First-principles data

Compound  Space group  Case  Functional  Remark  Result  observed
Ti2Pt2SiGe  P-4m2  -  PBEsol  doubtful  static permittivity 23.5  -
orthorhombic HfSn₃O₈ (hafnium tin oxide)  C222  Sb_Sn defect (site 2 of 2), 1 of 12 replaced  PBEsol  doubtful: two programs disagree under PBEsol  substitution energy 1.61 eV  -
rhombohedral Lu₂S₃ (lutetium sulfide)  R3̄c  (0001) slab, 6.0 Å thick  r²SCAN  -  calculated band gap 2.32 eV  bulk Lu2S3 (R-3c): band gap 3.44 eV (295 K, optical absorption edge)
rhombohedral ordered PbTe₀.₅S₀.₅  R3̄m  (112̄0) slab, 4.4 Å thick  HSE06  -  calculated band gap 2.09 eV  -
trigonal Mn₉Ag₂IrN₃ (manganese silver iridium nitride)  P3̄m1  -  PBE+rVV10L  -  calculated band gap 0.00 eV  -
Hf2TiS6  C2/m  -  r²SCAN+D3(BJ)  -  volume 21.2 Å³/atom  -
tetragonal In₂GaAs₃ (indium gallium arsenide)  I4̄m2  neutral V_Ga defect, 30-atom simulation cell, with respect to the elemental phases  PBE+D3(BJ)  doubtful: it includes the strain energy of another functional's geometry  defect formation energy 2.79 eV  -
orthorhombic CaI₂ (calcium iodide)  Pnnm  -  HSE06@PBE  -  calculated smallest direct gap 4.732 eV  -
HfSn₃S₄Se₄  -  two-dimensional (2D) nanosheet  PET-OMat-S (machine-learned potential)  -  energy of mixing from HfSSe and SnSSe as such sheets 28.54 meV/atom  -
monoclinic ordered Ga₀.₂₅Al₀.₇₅N  Pm  C_N defect (site 2 of 4), 1 of 16 replaced  r²SCAN  -  net spin moment of the cell 0.998 μB; largest spin moment on one atom 0.332 μB  -
chalcopyrite MgSiN₂  -  (110) slab, 9.8 Å thick  PBE  doubtful: it includes the strain energy of another functional's geometry  surface energy 2.12 J/m2  -
trigonal CSi₃  P3m1  Al_C defect (site 1 of 2), 1 of 8 replaced  PBE  -  density of states within about 0.4 eV of the Fermi level 0.137 states/eV per atom  -